At the HSE06 level, a neutral O vacancy (VO) (site 1 of 2) in CaBi2O6 in #136 (supercell of 36 atoms) shows a computed max. energy gap near E_F of 0.276 eV, a computed energy separation between the highest filled and lowest empty states of 0.276 eV, a total magnetization of the cell of 0.000 μB and a highest spin moment of any atom of 0.000 μB. At the mBEEF level, a Br dopant on a Se site (BrSe) (3-fold site) in a sheet of As2Se3 (sublattice concentration 1/27) shows a computed max. energy gap near E_F of 1.020 eV and a computed energy separation between the highest filled and lowest empty states of 0.000 eV. According to DD-r2SCANH, the neutral O interstitial (O_i) in K2Cd2STe2 in #12 (supercell of 28 atoms) has a computed max. energy gap near E_F of 2.732 eV and a computed energy separation between the highest filled and lowest empty states of 2.732 eV. When La2O3 (P-3m1) is measured, the band gap is 5.4 eV (single crystal, optical absorption edge). At the SCAN+rVV10 level, hexagonal La2O3 in #164 shows a computed max. energy gap near E_F of 4.181 eV and a computed energy separation between the highest filled and lowest empty states of 4.181 eV. According to HSE06, YGe2TaO8 in I-4m2 has a computed max. energy gap near E_F of 5.309 eV and a computed energy separation between the highest filled and lowest empty states of 5.309 eV. At the HSE06 level, In7P4Sb3 in #1 shows a computed max. energy gap near E_F of 0.402 eV and a computed energy separation between the highest filled and lowest empty states of 0.402 eV. At the HSE06 level, a neutral As vacancy (VAs) in GaAl3P3As in #6 (supercell of 32 atoms) (remark: doubtful) shows a computed max. energy gap near E_F of 1.295 eV, a total magnetization of the cell of 0.001 μB and a highest spin moment of any atom of 0.001 μB. According to r2SCAN+D4, a neutral In vacancy (VIn) (site 2 of 4) in InAlPSb in #1 (supercell of 32 atoms) (remark: doubtful: the moment doesn't fit the electron count, so bands are partly filled on this k-mesh) has a computed max. energy gap near E_F of 0.549 eV and a computed energy separation between the highest filled and lowest empty states of 0.000 eV.